Simulation summary

formula & space group & system & experiment & method & result \\
\hline
lithium iron sulfide & P3m1 & - & - & r2SCAN+rVV10 & mean atomic volume 16 Å3/atom \\
Li5CuSe3 & P3m1 & - & - & HSE06 hybrid DFT & mean atomic volume 17 Å3/atom \\
HfGa3 & Pm-3m & without spin polarization & - & DFT (PBE) & modulus of rigidity (G) 28 GPa; tensile modulus 78 GPa \\
VOF & Ama2 & - & VOF (rutile, P42/mnm): density = 4.46 g/cm³ (directly observed density) & r2SCAN+rVV10 & theoretical density 4.41 g/cm³; decomposition energy (negative if stable) 20 meV atom⁻¹; atomisation energy per atom 5.88 eV per atom; total density of states (TDOS) at E_F 0.14 per eV per atom \\
SrAuF & P4/nmm & - & - & r2SCAN meta-GGA & ΔE_f -2.4 eV per atom \\
K2Ag3Au3Se4 & P-3m1 & - & - & HSE06 hybrid DFT & ΔE_f -0.5 eV per atom \\
K2AgCuF6 & R3 & - & - & r2SCAN meta-GGA & ΔE_f -2.2 eV per atom \\
K2NiF4-type Rb2MgF4 & I4/mmm & - & - & r2SCAN meta-GGA & theoretical density 3.98 g/cm³; decomposition energy (negative if stable) -9 meV atom⁻¹; atomisation energy per atom 4.33 eV per atom \\
CsMoF4 & P4/mmm & - & - & r2SCAN linear response & magnon bandwidth from linear-response theory 64 meV; linear-response Curie–Weiss temperature Θ_CW -344 K; magnon velocity v_m calculated by the linear-response method 28.3 km/s \\
Zn2PN3 & Cmc21 & - & - & r2SCAN meta-GGA & r2SCAN electronic dielectric constant 5.03 \\
BiHgScS4 & C2/m & - & - & r2SCAN meta-GGA & magnetic moment 0.0 μB per atom \\
Mn4Br5Cl5 & Cm & - & - & r2SCAN+rVV10 & ΔE_f -1.3 eV per atom \\
Y2Ir3Si5 & Ibam & species: O2 & - & r2SCAN meta-GGA & exothermicity of the O2 uptake reaction 9.57 eV per molecule; gravimetric O2 uptake in the first step 3.2 % \\
Mn2Hg15S3 & P-6m2 & - & - & DFT (PBEsol) & theoretical density 11.99 g/cm³; total density of states (TDOS) at E_F 0.29 per eV per atom \\
ferroelectric sodium nitrite & - & - & volume = 13.92 Å³/atom (diffraction) & AFQMC on the volume (with the RPA's size correction and r2SCAN+rVV10's curve) & AFQMC equilibrium volume 12.91 Å3/atom \\
Cs3CrMn2As3 & Cmme & - & - & r2SCAN meta-GGA & mean atomic volume 30 Å3/atom \\